compound & space group & case & functional & remark & result & measured \\
\hline
Sn$_{2}$Pd$_{6}$Sc & P-62m & - & PBEsol & - & formation energy -0.63 eV atom⁻¹ & - \\
alpha-cristobalite BeF$_{2}$ & P4$_{1}$2$_{1}$2 & (001) surface, film 5.0 angstroms in thickness & GW (G0W0 from r²SCAN) & doubtful & theoretical lowest direct bandgap 12.84 eV & - \\
MnSr$_{2}$O$_{3}$Cl & P4/nmm & (100) surface, film 7.7 angstroms in thickness & PBEsol & - & total magnetic moment per atom 0.57 μ_B/atom & - \\
GeSi$_{2}$ & I4$_{1}$/amd & (110) surface, H-capped slab of thickness 8.3 Å & HSE06 & - & ionization potential (IP) 5.40 eV & - \\
orthorhombic CuGeO$_{3}$ & - & - & HSE06+D3(BJ) & - & total magnetic moment per atom 0.20 μ_B/atom & - \\
HfI$_{3}$ & P-31m & - & r²SCAN+D3(BJ) & - & a 7.333 angstrom; c-axis lattice parameter 6.430 angstrom & - \\
RuTlOCl4 & C2/m & - & LDA & doubtful: it includes the strain energy of another functional's geometry & formation energy -0.99 eV atom⁻¹ & - \\
Ni$_{2}$LiSi & Fm-3m & (110) surface, film 3.9 angstroms in thickness & PBEsol & - & WF 3.89 eV & - \\
Pb$_{2}$Ru & P4$_{2}$/mnm & - & PBEsol & - & electronic density of states near the Fermi level (within about 0.4 eV) 0.541 states/eV per atom; Hill shear modulus 35.51 GPa; Young's modulus E in the Hill approximation 94.06 GPa; Poisson's ratio (Voigt–Reuss–Hill average) 0.324 & - \\
Hf$_{2}$YN$_{3}$ & Immm & neutral nitrogen vacancy (site 1 of 2), supercell size: 30 atoms, reference: pure elements & PET-OMat-S (machine-learned potential) & - & defect formation energy 3.67 eV & - \\
MnRh5Se8 & I-4m2 & - & r2SCAN & doubtful & electronic density of states near the Fermi level (within about 0.4 eV) 0.352 states/eV per atom; DOS spin polarization near E$_{F}$ 16.18 %; largest atomic spin magnetic moment 4.096 Bohr magnetons & - \\
TiCoAl & P63/mmc & (10-10) surface, 7.2 Å film & PBEsol & - & electronic density of states near the Fermi level (within about 0.2 eV) 0.655 states/eV per atom & - \\
MoCoNi2 & Cmcm & (001) surface, 6.2 Å film & r²SCAN+rVV10 & - & WF 5.18 eV & - \\
V$_{2}$Cu$_{3}$O$_{8}$ & P2$_{1}$/c & substitutional selenium impurity at the oxygen site (site 2 of 4), site fraction 1/16 & HSE06 & not the ground state & theoretical HOMO-LUMO energy gap ΔE$_{HL}$ 1.871 eV; total spin magnetic moment of the cell 5.999 Bohr magnetons; largest atomic spin magnetic moment 0.735 Bohr magnetons & - \\
MgZn2-type Ag$_{2}$K & - & - & PET-MAD-S 1.6 (machine-learned potential) & - & formation energy 0.01 eV atom⁻¹ & - \\
Cu$_{3}$NiCo$_{3}$ & Fmm2 & - & r2SCAN & - & total magnetic moment per atom 0.87 μ_B/atom & - \\
Co$_{2}$RuGeSi$_{2}$ & P4mm & - & r2SCAN & doubtful; without LO-TO splitting & highest optical phonon frequency at Γ 430 cm^-1 & - \\
La$_{4}$Sr & I4/mmm & substitutional europium impurity at the strontium site, site fraction 1/5 & HSE06 & doubtful: the cells may be in different spin or electronic states, so their differences needn't come from the stated change & electronic density of states near the Fermi level (within about 0.4 eV) 1.045 states/eV per atom & - \\
Sn$_{2}$GeSe$_{4}$ & C2/m & - & HISS+SOC & - & electronic density of states near the Fermi level (within about 0.4 eV) 0.293 states/eV per atom & - \\
Ti4Nb4Ir & I4/mmm & (100) surface, 9.6 Å film & HSE06 & - & WF 3.42 eV & - \\
AlAgS$_{2}$ & P3m1 & - & MN15 & - & theoretical largest E$_{g}$ near the Fermi energy 4.700 eV; theoretical HOMO-LUMO energy gap ΔE$_{HL}$ 4.700 eV & AlAgS2 (I-42d): band gap = 3.13 eV (single crystal, room-temperature gap) \\
Pt$_{11}$PdTe$_{6}$ & Cm & pair arrangement: intermediate & r²SCAN+SOC & - & electronic density of states near the Fermi level (within about 0.4 eV) 0.450 states/eV per atom & - \\
NbZr$_{3}$N$_{4}$ & R-3m & - & HSE06 & doubtful: it includes the strain energy of another functional's geometry & formation energy -1.65 eV atom⁻¹ & - \\
PtS & P42/mmc & In substituting for Pt, 1 in 16 & PET-OMat-S (machine-learned potential) & - & substitution energy -0.14 eV & - \\